tetragonal ZrTiPt2Si2 (space group P-4m2) | r2SCAN meta-GGA | unit-cell parameter a: 4.235 Å | unit-cell parameter c: 5.995 Å
rhombohedral KHS (space group R3m), Sr atom occupying a K lattice site, 1 of 12 replaced | GGA-PBEsol | unit-cell parameter a: 4.888 Å | unit-cell parameter c: 9.588 Å | average distance from the dopant site to its 3 nearest neighbors: 3.052 Å | atomic volume change ΔΩ/Ω_0: -1.294 %
monoclinic Zr5NbC6 (space group C2/m), Si atom occupying a C lattice site (site 2 of 2), 1 of 18 replaced | r2SCAN meta-GGA | unit-cell parameter a: 5.774 Å | lattice parameter b: 9.984 Å | unit-cell parameter c: 5.768 Å | average distance from the dopant site to its 6 nearest neighbors: 2.494 Å | atomic volume change ΔΩ/Ω_0: 2.651 %
mitrofanovite Pt3Te4, Co atom occupying a Pt lattice site (next to 3 Pt and 3 Te), 1 of 12 replaced | r2SCAN meta-GGA | unit-cell parameter a: 3.998 Å | unit-cell parameter c: 36.77 Å | average distance from the dopant site to its 6 nearest neighbors: 2.564 Å | atomic volume change ΔΩ/Ω_0: -1.004 %
trigonal Ta5VCN5 (space group P3m1), Sn atom occupying a vanadium lattice site, 1 of 4 replaced | r2SCAN meta-GGA | unit-cell parameter a: 2.947 Å | unit-cell parameter c: 17.11 Å | average distance from the dopant site to its 6 nearest neighbors: 2.265 Å | atomic volume change ΔΩ/Ω_0: 1.690 %
B-type Y2O3 | r2SCAN meta-GGA | unit-cell parameter a: 13.95 Å | lattice parameter b: 3.490 Å | unit-cell parameter c: 8.614 Å | crystallographic density D_x: 5.450 g/cm³ | nearest-neighbor distance averaged over all atoms: 2.234 Å | conventional-cell β: 100.2 deg; vs observed: a = 13.892, b = 3.494, c = 8.614 Å (synchrotron powder XRD, on the paper's own axes), density = 5.43 g/cm³ (monoclinic)
hexagonal SrTa4O11 (space group P6322), Zr atom occupying a Ta lattice site (site 2 of 2), 1 of 8 replaced | HSE06 hybrid DFT | unit-cell parameter a: 6.338 Å | unit-cell parameter c: 12.33 Å | average distance from the dopant site to its 6 nearest neighbors: 2.089 Å | atomic volume change ΔΩ/Ω_0: 2.264 %
tetragonal Ba2SrCa (space group P4/mmm), La atom occupying a Sr lattice site, 1 of 8 replaced | r2SCAN meta-GGA | unit-cell parameter a: 6.830 Å | unit-cell parameter c: 4.850 Å | average distance from the dopant site to its 8 nearest neighbors: 4.076 Å | atomic volume change ΔΩ/Ω_0: -1.655 %
orthorhombic Ca2MgCu4Si3 (space group C222), Ti atom occupying a Ca lattice site, 1 of 6 replaced | r2SCAN meta-GGA | unit-cell parameter a: 5.672 Å | lattice parameter b: 5.669 Å | unit-cell parameter c: 10.20 Å | average distance from the dopant site to its 17 nearest neighbors: 3.145 Å | atomic volume change ΔΩ/Ω_0: -2.491 %
tetragonal Mg2WPd9 (space group P4/mmm) | r2SCAN meta-GGA | unit-cell parameter a: 3.905 Å | unit-cell parameter c: 11.88 Å | crystallographic density D_x: 10.91 g/cm³ | nearest-neighbor distance averaged over all atoms: 2.730 Å | avg. distance from Mg to its 12 NNs: 2.800 Å
monoclinic HfZrTaSi6 (space group P2), Pb atom occupying a Ta lattice site, 1 of 4 replaced | r2SCAN meta-GGA | unit-cell parameter a: 4.917 Å | lattice parameter b: 6.835 Å | unit-cell parameter c: 4.968 Å | average distance from the dopant site to its 10 nearest neighbors: 3.026 Å | atomic volume change ΔΩ/Ω_0: 3.129 %
Co2AuSn4 (space group R-3m) | r2SCAN meta-GGA | unit-cell parameter a: 4.157 Å | unit-cell parameter c: 27.10 Å | crystallographic density D_x: 9.699 g/cm³ | nearest-neighbor distance averaged over all atoms: 2.616 Å | shortest nearest-neighbor distance: 2.587 Å